formula, space group, case, theory, remark, result, lab value
tetragonal CaCo2SiGe, I4mm, -, HISS, without LO-TO splitting, maximum zone-center phonon frequency (no LO-TO splitting) 418 cm-1, -
SrCaAg2, P4/mmm, -, MS-B86bl, -, DOS within ~0.2 eV of E_F 0.767 states/eV per atom, -
cubic Ca4Ga6O13, I-43m, -, r²SCAN, -, formation energy from the elements -2.48 eV per atom, -
orthorhombic MnFeInGa, Pmmm, -, PBEsol, -, bulk modulus B 128 GPa, -
tetragonal Pr2Sn2O5S2, I4/mmm, -, MS0, -, maximum local spin moment 1.877 μB, -
cubic CsTaO3, Pm-3m, -, HSE06, -, calculated bandgap energy 3.07 eV, -
trigonal KRhTe2, P-3m1, -, rev-vdW-DF2, -, lowest optical-branch frequency at the BZ center (negative for an imaginary mode) 95.22 cm-1, -
cubic Nb4Rh4SbAs3, P-43m, -, r²SCAN, -, calculated bandgap energy 0.00 eV, -
orthorhombic Cr2Ni3AuPd2, Fmmm, -, PBEsol, -, calculated density 11.11 g/cm3; nearest-neighbor distance averaged over all atoms 2.619 Å; a 7.383 Å; b lattice parameter 7.432 Å; unit-cell parameter c 7.520 Å; Au–neighbour distance averaged over the 12 closest atoms 2.632 Å, -
delafossite LaCuO2, R-3m, +2% uniaxial strain along [11-20], PBEsol, without LO-TO splitting, maximum zone-center phonon frequency (no LO-TO splitting) 647 cm-1, "unstrained LaCuO2 (3-layer polytype, R-3m): highest zone-centre phonon = 652 cm⁻¹ (powder, Raman)"
tetragonal Sr2CuInO3Te, P4/nmm, -, r²SCAN, -, lowest optical-branch frequency at the BZ center (negative for an imaginary mode) -67.32 cm-1, -
trigonal Na3AgLi2Sb2, P3m1, -, PBEsol, -, bulk modulus B 29 GPa, -
rhombohedral Mg2Cd2BeTe5, R3m, -, PET-OMAD-S (machine-learned potential), -, formation energy from the elements -0.50 eV per atom, -
rhombohedral Sc2SSe2, R-3m, -, LDA, -, lowest optical-branch frequency at the BZ center (negative for an imaginary mode) 72.94 cm-1, -
TiRu2Ge, Fm-3m, +5.4% shear strain between [110] and [001], optB88-vdW, -, DOS within ~0.2 eV of E_F 0.074 states/eV per atom; strain energy 13.56 meV atom⁻¹; shear stress τ 5.739 GPa, -
Ag2Te2Se, C2/m, +2.4% shear strain between [100] and [010], HSE06, -, calculated bandgap energy 0.00 eV, -
tetragonal Sc2PdAg, P4/mmm, -, r²SCAN, -, a 3.350 Å; unit-cell parameter c 6.736 Å; calculated density 6.682 g/cm3; nearest-neighbor distance averaged over all atoms 2.882 Å, -
tetragonal Fr2NbSeCl5, I4mm, +3% uniaxial strain along [001], PBEsol, -, static dielectric constant ε_0 7.4, -
orthorhombic MoSnPb, Ima2, -, PBEsol, -, bulk modulus B 118 GPa, -
tetragonal MgCu2Al3, P4/mmm, -, SCAN, doubtful: it includes the strain energy of another functional's geometry, formation energy from the elements -0.18 eV per atom, -
Fe2Al3, P-3m1, on the lattice of Fe2Ga3, PBEsol, without LO-TO splitting, maximum zone-center phonon frequency (no LO-TO splitting) 402 cm-1, -
tetragonal NiAg2In, I4/mmm, -, PBEsol, -, DOS within ~0.2 eV of E_F 0.440 states/eV per atom, -
monoclinic Mg2TaN3, C2/c, -, PET-OMAD-S (machine-learned potential), -, bulk modulus B 151 GPa, -
orthorhombic CaInCl3, Cmcm, -, r²SCAN, -, electron effective mass 1.46 m_0, -